Calculated properties

- cubic As [Pm-3m, No. 221]: DFT-r2SCAN average DOS within approximately ±0.2 eV of the Fermi level 0.380 states/eV per atom, avg. Fermi velocity vF 17.08 10⁵ m/s
- rhombohedral lutetium nickel iron oxide LuNiFeO4 [R3m, No. 160], (0001) plane strained biaxially by +3.6%: PET-OMat-S (machine-learned potential) strain energy 21.69 meV per atom, average in-plane stress (tensile positive) 7.346 GPa
- CuInCl4 [P2/m]: HSE03 theoretical band gap 1.85 eV
- cubic SrZrO3 [Pm-3m]: DFT-PBE frequency of the lowest Γ-point optical mode (negative values denote imaginary frequencies) -66.74 cm-1
- GaAl3As4 [Amm2], +2.4% biaxial strain in the (100) plane, other dimensions held: PET-MAD-S 1.6 (machine-learned potential) strain energy 13.04 meV per atom, average in-plane stress (tensile positive) 3.626 GPa
- tetragonal KNbO3: DFT-PBEsol (remark: without LO-TO splitting) highest-frequency Γ mode without LO–TO splitting 584 cm-1 [measured: KNbO3 (orthorhombic perovskite, Amm2): highest zone-centre phonon 602 cm⁻¹ (ceramic, 300 K, Raman scattering)]
- monoclinic SnGe3Si2N8 [Pm, No. 6]: DFT-PBE distance from nitrogen to the closest atom in its first coordination shell 1.753 angstrom
- K4AgAuSbP [Cm]: HSE06@PBE theoretical band gap 1.62 eV